Simulation summary

Ga2Sb4N3P3 (P3m1), on the lattice of Ga2Al4N3P3 by HSEsol -> density of states within about 0.4 eV of the Fermi level 0.232 states/eV per atom
CsYMnCl6 (P-31c) by DD-r2SCANH -> computed band gap 7.75 eV
Mg4HfAg5 (P4/mmm) by PBEsol -> volume 17.9 Å³ per atom
Mg4Ta2O9 (P3c1) by MACE-MPA-0 (machine-learned potential) -> elastic Debye temperature 546.4 K
FeNiAl2 (P4/mmm) by HSE06 -> density of states within about 0.2 eV of the Fermi level 0.231 states/eV per atom, mean Fermi velocity 6.984 10⁵ m/s
KAgGe2H6 (Pm) by Hartree-Fock -> computed smallest direct gap 8.741 eV
YbH4As2 (I41/amd) by HSE06 -> density 4.344 g/cm³, mean distance to the nearest neighbour 1.737 Å, lattice constant a 6.132 Å, lattice constant c 13.29 Å, mean distance from the As site to its 2 nearest neighbours 1.514 Å
Sr2Au2InGa5 (C2) by BLYP -> density of states within about 0.2 eV of the Fermi level 0.413 states/eV per atom
CaCoSn (P4/nmm) by PBEsol+SOC -> density of states within about 0.2 eV of the Fermi level 0.758 states/eV per atom, largest spin moment on one atom 0.563 μB, largest orbital moment on one atom, in size 0.039 μB
LaTaN2O (Fmmm), -3% uniaxial strain along [100] by HSE06 -> computed smallest direct gap 1.657 eV, hole mass (harmonic mean over directions) 0.319 m_e, energy relative to the unstrained cell 14.62 meV/atom, uniaxial stress, positive in tension -12.09 GPa; vs observed: unstrained LaTaN2O (alloy, Imma): band gap 2.0 eV (optical measurement)
Al6Sn5 (R-3c) by r2SCAN -> volume 25.1 Å³ per atom
Lu2NbVO8 (C2) by HSE06 -> computed band gap 4.20 eV